SnBiSe₃ (space group R3̄) by LDA => volume 27.3 Å³/atom
Zn₂Hg₂SeTe₃ (space group P3m1) by PBEsol => volume 29.8 Å³/atom
Ni2CoAl3 (space group P3m1) by HSE06 => volume 13.0 Å³/atom
CuO (space group P4₂/mmc) by MS0 => volume 10.9 Å³/atom [lab value: CuO (C2/c): volume = 9.85 Å³/atom (diffraction)]
Mn₂Ni₄PtPd (space group Pmmm), +0.75% isotropic strain within the (001) plane by HSE06 => volume 13.3 Å³/atom
MoV2C (space group Cmcm) by MACE-MPA-0 (machine-learned potential) => volume 11.4 Å³/atom
GdNbO4 (space group C2/c), +1% uniaxial strain along [010] by r2SCAN => volume 12.8 Å³/atom
Nb2PdTe4 (space group C2/m) by HISS => volume 23.6 Å³/atom
delafossite AgInO2 (space group R-3m) by LDA => volume 14.4 Å³/atom [lab value: volume = 14.63 Å³/atom (diffraction)]
LaTiAl2O6 (space group P-3m1) by MACE-MPA-0 (machine-learned potential) => volume 11.7 Å³/atom
Pt3Ni3PdSi2 (space group I-4m2), at 6 GPa by MS-PBEl => volume 14.2 Å³/atom
IrAu7 (space group Fm-3m) by HSE06 => volume 17.0 Å³/atom